DFT results

Q: What does DFT (PBE) give for Zr2PtCu (space group P4/mmm)?
A: The volume is 18.2 Å³ per atom.

Task: estimate the DFT (PBEsol) result for ferroelectric LiNbO3 (space group R3c) (-2% uniaxial strain along [11-20]).
Answer: calculated band gap 3.43 eV
In the lab, unstrained LiNbO3 (R3c) shows a band gap of 4.0 eV (approximate).

Q: What does DFT (PBEsol) give for α-magnesium bismuthide (space group P-3m1)?
A: The bulk modulus is 40 GPa.
As measured, Mg3Bi2 (P-3m1) has a bulk modulus of 38.4 GPa (resonant ultrasound spectroscopy).

Task: estimate the DFT (PBE) result for InP2N3 (space group Cm).
Answer: formation energy -0.17 eV per atom

Q: What does DFT (PBEsol) give for Ti2Si (space group Fd-3m)?
A: The density of states within about 0.4 eV of the Fermi level is 0.874 states/eV per atom.

Q: What does optB88-vdW give for MoReSe4 (space group P-6m2) (at p = 4.5 GPa)?
A: The density of states within about 0.2 eV of the Fermi level is 0.482 states/eV per atom.

Task: estimate the DFT (PBE) result for a sheet of CuCl2.
Answer: electron affinity 6.38 eV

Q: What does r2SCAN meta-GGA give for Mg3SiGe2N6 (space group P31m) (ordered P31m structure with 33% unlike-atom pairs)?
A: The calculated band gap is 0.94 eV.

Task: estimate the rev-vdW-DF2 result for AuAlS2 (space group P4/mmm) (-1% biaxial strain parallel to (010)).
Answer: density of states within about 0.4 eV of the Fermi level 0.317 states/eV per atom, energy relative to the unstrained cell 1.857 meV/atom and mean in-plane stress, positive in tension -1.573 GPa

Q: What does DFT (PBE) give for SbPbAsO6 (space group P312)?
A: The formation energy is -1.30 eV per atom.

Q: What does SevenNet-l3i5 (machine-learned potential) give for PbCaZr2O6 (space group P4/mmm)?
A: The lowest optical phonon at the zone centre (negative if imaginary) is -193.3 cm⁻¹.

Q: What does PET-OMat-S (machine-learned potential) give for Ta2VTiSi4 (space group Pmm2) (+6.75% shear strain between [010] and [001])?
A: The energy relative to the unstrained cell is 22.73 meV/atom and the shear stress is 7.182 GPa.

Task: estimate the PW91 result for CsRbMnCl4 (space group I4mm) (magnetic ordering: ferromagnetic).
Answer: net magnetic moment 0.71 μB per atom

Task: estimate the DFT (PBEsol) result for MnFeCo2Pt2Ni2 (space group P4/mmm) (remark: doubtful: it includes the strain energy of another functional's geometry).
Answer: formation energy -0.07 eV per atom

Task: estimate the PBE+D3 result for wurtzite ZnTe (space group P63mc).
Answer: bulk modulus 49 GPa
As measured, ZnTe (zincblende, F-43m) has a bulk modulus of 51 GPa.

Q: What does EAM (force field) give for TiTa3Co8 (space group P-4m2) (-1% biaxial strain parallel to (001))?
A: The energy relative to the unstrained cell is 2.003 meV/atom and the mean in-plane stress, positive in tension is -2.498 GPa.